compound  space group  system  theory  remark  result  measured
NiAs-type MgSe  P63/mmc  +0.75% biaxial strain in the (0001) plane  HSE06  -  computed E_gap 3.37 eV  unstrained MgSe (zincblende, F-43m): band gap = 4.0 eV
LaZn2HgSi  I4mm  -  PBEsol  -  minimum optical phonon frequency ω_min at the Γ point (imaginary modes negative) 63.48 cm⁻¹  -
YPt5Al2  I4/mmm  -  optB88-vdW  -  E_f -1.13 eV per atom  -
K2La2SSe3  P3m1  -  OFR2  doubtful  hole effective mass (harmonic mean over directions) 1.282 mₑ  -
Ag2CuAl  P4mm  -  PET-MAD-S 1.6 (machine-learned potential)  doubtful: it relaxed to a cell whose proportions differ from the given one's by over 8%  G_VRH 32.70 GPa; E_VRH 88.22 GPa; elastic modulus C11 140.7 GPa; elastic modulus C12 70.34 GPa; elastic modulus C13 91.70 GPa; elastic modulus C33 98.03 GPa  -
SrScAu2Ga2  P-3m1  using the SrYAu2Ga2 cell parameters  MACE-MPA-0 (machine-learned potential)  without LO-TO splitting  highest optical phonon frequency at Γ 164 cm⁻¹  -
HfPtPdAu  I-4m2  -  BEEF-vdW  -  electronic DOS in a window of about ±0.2 eV centered on the Fermi energy 0.315 states/eV per atom; average electron speed at the Fermi level 6.218 10⁵ m/s; G_VRH 71.18 GPa; E_VRH 187.9 GPa; elastic modulus C11 228.2 GPa; elastic modulus C12 147.2 GPa  -
α-cadmium sulfate  -  pressure: 2 GPa  SCAN+rVV10  -  volume 11.7 Å³/atom  CdSO4 (Pmn21) at ambient pressure: volume = 12.12 Å³/atom (diffraction)